PBEsol predicts that triclinic BBe$_3$F$_{16}$K$_4$Li$_3$ [P1] has a volume per atom of 15 Å^3/atom.
r2SCAN+rVV10 gives MoInSi2 [P4/mmm] a volume per atom of 16 Å^3/atom.
r2SCAN+rVV10 gives Ba3NbAs3Se [Pnma] a volume per atom of 32 Å^3/atom.
r2SCAN+rVV10 gives CsBaP [F-43m] a volume per atom of 41 Å^3/atom.
LDA gives yavapaiite-type BaO$_8$P$_2$Sn a volume per atom of 14 Å^3/atom. In the lab, BaO8P2Sn (C2/m) shows a volume of 14.13 Å³/atom (293 K, diffraction).
r2SCAN+rVV10 predicts that hexagonal K$_3$Sb [P6$_3$/mmc] has a volume per atom of 42 Å^3/atom. Experimentally, K3Sb (P63/mmc) has a volume of 42.02 Å³/atom (diffraction).
r2SCAN predicts that TaMoTc2 [Fm-3m] has a volume per atom of 15 Å^3/atom.
r2SCAN predicts that rhombohedral BiInMg$_2$O$_6$ [R3] has a volume per atom of 12 Å^3/atom.
PBE predicts that orthorhombic B$_2$RhRuY [Fdd2] has a volume per atom of 14 Å^3/atom.
r2SCAN+rVV10 gives TlSnVO4 [R3m] a volume per atom of 20 Å^3/atom.
PBEsol gives tetragonal HgPd$_5$Se [P4/mmm] a volume per atom of 16 Å^3/atom.
r2SCAN+rVV10 predicts that orthorhombic Be$_2$F$_5$Li [Ccc2] has a volume per atom of 12 Å^3/atom.
optB86b-vdW predicts that orthorhombic AuCuI$_2$ [Pccm] has a volume per atom of 29 Å^3/atom.
r2SCAN predicts that orthorhombic Hf$_3$NiTe$_2$Zr$_3$ [Amm2] has a volume per atom of 21 Å^3/atom.
r2SCAN predicts that orthorhombic P$_3$Rb$_2$ [Fmmm] has a volume per atom of 32 Å^3/atom. Experiment gives it a volume of 31.77 Å³/atom (diffraction).
r2SCAN predicts that PtGe2O6 [P-31m] has a volume per atom of 10 Å^3/atom.